TmBi2O4Br (No. 123) by r²SCAN => density of states within about 0.2 eV of the Fermi energy 0.650 states/eV per atom, spin polarization around the Fermi energy -100 %, maximum spin magnetic moment on a single atom 1.919 μ_B
Ti-Mo compound TiMo2 (No. 227) by PBEsol+DMFT => largest long-lived d-shell local moment in the paramagnetic state 0.061 μ_B, maximum equal-time d-shell moment 1.761 μ_B, effective mass enhancement 1.131
Sr2Ca2P2S (No. 139) by GGA-PBEsol (remark: doubtful) => orientationally averaged electronic relative permittivity εr,∞ 8.863, isotropically averaged refractive index n(λ → ∞) 2.977
CaF2-type cobalt disilicide by r2SCAN+rVV10 => volume per atom 12 Å³ per atom; vs lab value: volume 12.87 Å³/atom (diffraction)
alpha-tellurium dioxide, -3% isotropic strain within the (110) plane by r²SCAN => volume per atom 14 Å³ per atom; vs lab value: unstrained TeO2 (P41212): volume 14.66 Å³/atom (diffraction)
magnesium bismuth iodide (Mg3BiI3) (No. 6) by HSE12s => effective mass of electrons 0.21 mₑ
chalcopyrite MgSnP2 by vdW-DF-cx => ΔHf -0.3 eV atom⁻¹
Ba-Pd-In-Zn compound BaPdInZn2 (No. 107) by r²SCAN => crystallographic density Dx 6.896 g/cc, ⟨dNN⟩ 2.784 Å, lattice parameter a 4.813 Å, lattice parameter c 10.17 Å, mean Zn-site bond distance (CN = 2) 2.598 Å
Co-Ni compound CoNi3 (No. 139) by LDA => density of states within about 0.2 eV of the Fermi energy 1.314 states/eV per atom, mean Fermi speed 2.527 10⁵ m/s, spin polarization around the Fermi energy -74.14 %, maximum spin magnetic moment on a single atom 1.616 μ_B; vs lab value: CoNi3 (alloy, Fm-3m): ordered moment 1.9 μB (for Co, neutron diffuse scattering)
Cs2HOCl (No. 11) by GGA-PBEsol => volume per atom 27 Å³ per atom
barium magnesium oxide (Ba3MgO) (No. 221), +1% isotropic strain within the (001) plane by SOGGA => frequency of the lowest Γ-point optical mode (negative values denote imaginary frequencies) 34.08 cm^-1
Mg2Cd3S4Se (No. 160), -0.75% isotropic strain within the (10-10) plane by GGA-PBEsol => strain energy per atom 0.668 meV atom⁻¹, average in-plane stress (tensile positive) -0.583 GPa
Zr3S2Se4 (No. 164), -1% isotropic strain within the (0001) plane by r2SCAN+D3(BJ) (remark: without LO-TO splitting) => maximum zone-center phonon frequency (no LO-TO splitting) 336 cm^-1
fluorine (No. 166), P = 1.5 GPa by BLYP+D3 => computed band gap 1.6 eV
Ta6CN5 (No. 155) by GGA-PBEsol => density of states within about 0.4 eV of the Fermi energy 0.314 states/eV per atom, polycrystalline shear modulus in the Voigt-Reuss-Hill approximation 238.7 GPa, Young's modulus E in the Hill approximation 583.8 GPa, c11 638.2 GPa, c12 227.6 GPa, c13 146.7 GPa
Li3Mg2BiO6 (C2/m) by MACE-MPA-0 (machine-learned potential) => frequency of the lowest Γ-point optical mode (negative values denote imaginary frequencies) 112.6 cm^-1
Sc-Ru-Ga compound Sc2Ru3Ga (No. 65) by r²SCAN => ρ(300 K) 18 μΩ cm
Al5P4As (I-4m2), -1.2% uniaxial strain along [100] by GFN1-xTB (tight binding) => strain energy per atom 0.961 meV atom⁻¹, σ (uniaxial, tension positive) -1.211 GPa
Ta-Au-Al compound TaAuAl (No. 129) by r²SCAN => phonon contribution to the basal-plane electrical resistivity at 300 K 21.13 μΩ cm, phonon contribution to the c-axis resistivity at 300 K 72.89 μΩ cm, electron-phonon coupling parameter 0.506, average distance an electron travels between collisions at 300 K 5.214 nm
gold tin antimonide (Au2SnSb2) (No. 166) by GGA-PBEsol (remark: without LO-TO splitting) => maximum zone-center phonon frequency (no LO-TO splitting) 124 cm^-1
ZnAt2 (No. 164) by r2SCAN+rVV10 => effective mass of electrons 0.36 mₑ
indium gallium selenide (InGaSe2) (No. 156), P = 2 GPa by HSE06+D3 => computed lowest direct band-gap energy E_dir 1.276 eV
lanthanum gold zinc silicide (La2AuZnSi2) (No. 187) by GGA-PBEsol (remark: doubtful) => phonon contribution to the basal-plane electrical resistivity at 300 K 117.5 μΩ cm, phonon contribution to the c-axis resistivity at 300 K 776.6 μΩ cm, electron-phonon coupling parameter 1.303, average distance an electron travels between collisions at 300 K 1.224 nm
Ba-Ca-Al compound Ba2CaAl (No. 123) by MACE-MPA-0 (machine-learned potential) => ΔHf 0.0 eV atom⁻¹
barium calcium zinc telluride (BaCaZnTe3) (No. 63), +2.25% shear, axes [001] and [100] by HSE => computed lowest direct band-gap energy E_dir 2.324 eV
HfZr2Se6 (R-3) by HSE06+D3(BJ) => computed band gap 0.6 eV
Sc-Au-In compound Sc4Au3In (No. 166), P = 3 GPa by PET-OMat-S (machine-learned potential) => frequency of the lowest Γ-point optical mode (negative values denote imaginary frequencies) 28.35 cm^-1
Heusler MnFe2Si, -0.75% [001] uniaxial strain by PBEsol+DMFT => largest long-lived d-shell local moment in the paramagnetic state 2.651 μ_B, maximum equal-time d-shell moment 3.001 μ_B
In2Ga3P2As3 (No. 44) by HSE => volume per atom 24 Å³ per atom
La-Ir-Zn compound LaIrZn (No. 187) by GGA-PBEsol => ΔHf -0.5 eV atom⁻¹
D019 yttrium trialuminide (No. 194) by HSE => computed band gap 0.0 eV
silver yttrium bismuth telluride (Ag2YBiTe4) (No. 10) by GGA-PBEsol => polycrystalline shear modulus in the Voigt-Reuss-Hill approximation 19.45 GPa, Young's modulus E in the Hill approximation 52.54 GPa, Poisson's ratio (Voigt–Reuss–Hill average) 0.350, longitudinal sound velocity vl (polycrystalline) 3.333 km s⁻¹, speed of sound (shear waves, polycrystal) 1.600 km s⁻¹, elastic Debye temperature θD 176.4 K